DFT results

* InLaO<sub>3</sub> in P2<sub>1</sub>/m: r2SCAN meta-GGA (remark: without LO-TO splitting) highest-frequency Γ mode without LO–TO splitting 622 cm⁻¹
* Ag<sub>2</sub>GaTi in P6<sub>3</sub>/mmc: SevenNet-l3i5 (machine-learned potential) (remark: without LO-TO splitting) highest-frequency Γ mode without LO–TO splitting 199 cm⁻¹
* ordered Cd<sub>0.5</sub>Hg<sub>0.25</sub>Zn<sub>0.25</sub>Te in P3m1, applied [0001]–[11-20] shear of +6.75%: HISS (remark: without LO-TO splitting) highest-frequency Γ mode without LO–TO splitting 182 cm⁻¹
* Rh<sub>4</sub>Ta<sub>3</sub>V in I4/mmm: r2SCAN meta-GGA (remark: without LO-TO splitting) highest-frequency Γ mode without LO–TO splitting 234 cm⁻¹
* zircon-type BiO<sub>4</sub>V: DFT (PBEsol) (remark: without LO-TO splitting) highest-frequency Γ mode without LO–TO splitting 861 cm⁻¹; vs measured: highest zone-centre phonon 858 cm⁻¹ (Raman)
* La<sub>3</sub>Sb<sub>4</sub>Sc<sub>4</sub>Y in I4mm, applied [001]–[100] shear of +3.6%: PET-MAD-S 1.6 (machine-learned potential) (remark: without LO-TO splitting) highest-frequency Γ mode without LO–TO splitting 237 cm⁻¹
* ordered Cd<sub>0.6</sub>Zn<sub>0.4</sub>Te in I-4m2: PET-OMat-S (machine-learned potential) (remark: without LO-TO splitting) highest-frequency Γ mode without LO–TO splitting 176 cm⁻¹
* CoF<sub>6</sub>Sn in R-3: PET-OMat-S (machine-learned potential) (remark: without LO-TO splitting) highest-frequency Γ mode without LO–TO splitting 573 cm⁻¹